First-principles data

According to PBEsol, Ru3Pt2Ag (space group Cm) has a volume per atom of 14 A^3/atom.
According to MACE-MPA-0 (machine-learned potential), Lu$_6$O$_6$S$_2$Se (space group P$\bar{3}$1m) has a volume per atom of 16 A^3/atom.
According to SG4, BeHg$_3$Se$_2$Te$_2$ (space group Pmm2) has a volume per atom of 28 A^3/atom.
According to mBEEF, Al$_6$Ga$_2$Mn (space group P$\bar{6}$2m) (-1% uniaxial strain along [0001]) has a volume per atom of 15 A^3/atom.
According to r2SCAN+rVV10, B$_2$Co$_3$Zr (space group P6/mmm) has a volume per atom of 10 A^3/atom. As measured, it has a volume of 10.39 Å³/atom (diffraction).
According to MACE-MPA-0 (machine-learned potential), B$_2$Fe$_2$Hf (space group I4/mmm) has a volume per atom of 10 A^3/atom.
At the r²SCAN level, AuO$_2$Sr (space group C2/m) shows a volume per atom of 16 A^3/atom.
At the HSE03 level, CaPPt (space group Pmc2$_1$) shows a volume per atom of 20 A^3/atom.
At the MACE-MPA-0 (machine-learned potential) level, As$_4$Ga$_7$P$_3$ (space group R3m) shows a volume per atom of 22 A^3/atom.
According to r²SCAN, silver indium diselenide (AgInSe$_2$) (space group Fdd2) has a volume per atom of 28 A^3/atom. Experimentally, AgInSe2 (I-42d) has a volume of 27.27 Å³/atom (diffraction).
At the rev-vdW-DF2 level, ScSiSe3 (space group R-3) shows a volume per atom of 24 A^3/atom.
At the MACE-MPA-0 (machine-learned potential) level, Sc6BC (space group P2/m) shows a volume per atom of 20 A^3/atom.
At the r²SCAN level, Pb$_3$Pt$_3$Se$_5$Te (space group P3m1) shows a volume per atom of 24 A^3/atom.
According to r2SCAN+SOC, Pb4Mg2Se5Te (space group P-3m1) has a volume per atom of 27 A^3/atom.
According to r²SCAN, Al$_5$As$_5$ScSe (space group P1) has a volume per atom of 19 A^3/atom.
At the PBEsol level, BaSrAl4S8 (space group C222) (-1% biaxial strain in the (100) plane) shows a volume per atom of 24 A^3/atom.
According to rev-vdW-DF2, Ge2ZnO3 (space group P21/m) has a volume per atom of 15 A^3/atom.
According to PBEsol, Cu$_3$V (space group P6$_3$/mmc) has a volume per atom of 12 A^3/atom.
According to PET-OMat-S+D3(BJ) (machine-learned potential), tin tetrafluoride (SnF$_4$) (space group C2/c) (at 3 GPa) has a volume per atom of 11 A^3/atom. As measured, SnF4 (I4/mmm) at ambient pressure has a volume of 13.01 Å³/atom (diffraction).
According to PET-OMAD-S (machine-learned potential), InMg$_2$O$_6$Sb (space group R3) (-1% uniaxial strain along [0001]) has a volume per atom of 11 A^3/atom.
According to PBEsol, Ni$_5$Pt$_3$ (space group R3m) (no spin) has a volume per atom of 12 A^3/atom.
At the HSE06 level, BrI$_2$Pt (space group C2/c) (+2% biaxial strain in the (001) plane) shows a volume per atom of 37 A^3/atom.
At the PBEsol level, Mn$_2$PdTa$_3$ (space group P4/mmm) shows a volume per atom of 15 A^3/atom.
At the r²SCAN level, Al$_4$As$_2$GaInP$_4$ (space group Cm) (+3% uniaxial strain along [001]) shows a volume per atom of 22 A^3/atom.